DFT results

tetragonal Al₂SnTe (space group I4̄2d) by r²SCAN -> heat of formation -0.16 eV per atom
geikielite (MgTiO₃) (space group R3̄) by HSE06+D3 -> heat of formation -3.15 eV per atom [measured: formation enthalpy -1570 kJ/mol (298 K, Kubaschewski's thermochemical tables)]
BaW2O6 (space group Pmma) by HSE -> cell volume per atom 13.7 Å³ per atom
tetragonal HgSnAs₂ (space group I4̄2d), temperature: 300, grain: 20, mass of: Hg, mass: 112.4 by Boltzmann equation in r²SCAN+rVV10, with Hg's mass set to 112.4 (remark: without scattering by electrons) -> r2SCAN lattice thermal conductivity κ_lat in the b direction at 300 K from the Boltzmann transport equation with one element's mass altered 1.59 W/m-K, phonon thermal conductivity in the c direction at 300 K from the BTE with r2SCAN force constants and one element assigned a different mass 1.48 W/m-K, average lattice thermal conductivity at 300 K for a grain size of 20 nm (BTE, r2SCAN, atomic mass of one element modified) 0.81 W/m-K